r2SCAN predicts that InGa2B2As5 [R3m] has a ΔE$_{f}$ of -0.03 eV/atom.
r2SCAN gives MgHfPtPd [F$\bar{4}$3m] a volume per atom of 16.9 Å³ per atom.
LDA predicts that MgTiFe$_{4}$ [F$\bar{4}$3m] (remark: doubtful) has a magnetization M of 0.91 μB per atom.
LC-ωPBE gives In$_{2}$Ga$_{4}$NP$_{4}$As [P1] a volume per atom of 19.6 Å³ per atom.
PBE0 gives Na$_{3}$AgBr$_{3}$I [Pm$\bar{3}$m] an isotropic shear modulus μ (Hill approximation) of 10.94 GPa, a Young's modulus (Voigt–Reuss–Hill average) of 28.27 GPa, an elastic constant C$_{11}$ of 41.80 GPa, an elastic constant C$_{12}$ of 13.15 GPa, an elastic constant C$_{44}$ of 9.12 GPa and a highest zone-center phonon frequency of the computed cell of 191.7 1/cm.
WC gives CuS [F-43m] a volume per atom of 17.1 Å³ per atom. Measurements on CuS (P63/mmc) find a volume of 17.01 Å³/atom (diffraction).
PET-OMAD-S+D3(BJ) (machine-learned potential) predicts that Al7As2Sb5 [R3m] has a volume per atom of 26.4 Å³ per atom.
r2SCAN predicts that VMoWS4 [Cm] (remark: not the ground state) has a magnetization M of 0.41 μB per atom.